Simulation summary

Crystal	Symmetry	System	Method	Volume [Å^3/atom]	experiment
IrCo7	P-6m2	+1.5% biaxial strain in the (0001) plane	PBEsol	11.3	-
TaScO$_{4}$	Cmmm	-	PBE	12.1	-
SnK$_{2}$GeCl$_{6}$	Pm	-1.5% biaxial strain in the (100) plane	LAK	29.2	-
AlCuPt	P3m1	-	MACE-MPA-0 (machine-learned potential)	14.3	-
SrCaTi2O6	Cmcm	+2% biaxial strain in the (001) plane	PBE	12.2	-
Cr$_{3}$Mo$_{3}$Si$_{2}$	R32	+3% uniaxial strain along [0001]	CHGNet 0.3.0 (machine-learned potential)	13.5	-
SnTi$_{2}$MnO$_{6}$	R3	+0.5% biaxial strain in the (0001) plane	SevenNet-0 (machine-learned potential)	12.2	-
2H-SiC	-	+2.4% uniaxial strain along [1-100]	GFN1-xTB (tight binding)	11.5	unstrained SiC (P63mc): volume = 10.34 Å³/atom (diffraction)